Simulation summary

| compound | symmetry | system | theory | remark | result | measured |
|---|---|---|---|---|---|---|
| Lu3CuO6 | P-1 | - | PBEsol | doubtful | hole mass (harmonic mean over directions) 1.242 m_e | - |
| Ru2CoPt4Al | P4/mmm | constrained to the Ru2CoPt4Cu lattice | HISS | - | calculated band gap 0.00 eV | - |
| PbO2 | Fm-3m | at 4.5 GPa | HSE06 | - | volume 11.9 Å³ per atom | PbO2 (P42/mnm) at ambient pressure: volume 13.88 Å³/atom (diffraction) |
| CdH12TeO9 | R3 | P = 3 GPa | PBEsol+U | doubtful | hole mass (harmonic mean over directions) 3.901 m_e | - |
| MgCN2 | R-3m | - | r2SCAN+rVV10 | - | hole mass (harmonic mean over directions) 1.146 m_e | - |
| Sr2MoCdO6 | Fm-3m | on the lattice of Sr2UCdO6 | PBEsol | - | mean electron effective mass 1.86 electron masses | - |
| TaMo2Se4Te2 | P3m1 | - | rev-vdW-DF2 | - | density of states within about 0.2 eV of the Fermi level 0.529 states/eV per atom | - |
| Fe7Pd9 | I4/mmm | +1% biaxial strain in the (110) plane | r²SCAN | not the ground state | net magnetic moment 0.28 μB per atom | - |
| Au5Zn4Ge | P4/mmm | - | HSE06 | - | volume 16.4 Å³ per atom | - |
| P4Te3 | R-3m | - | r²SCAN | - | volume 23.4 Å³ per atom | - |
| VO2 | Pbcn | - | SCAN+rVV10 | - | reflectance at 589 nm 13.00 %; refractive index at 589 nm 1.887; extinction coefficient at 589 nm 0.585; refractive index at 193 nm 1.891; extinction coefficient at 193 nm 1.244 | VO2 (P21/c): refractive index 2.59 |
| W2CoAg4Cu | P4/mmm | - | PBEsol | - | volume 15.0 Å³ per atom | - |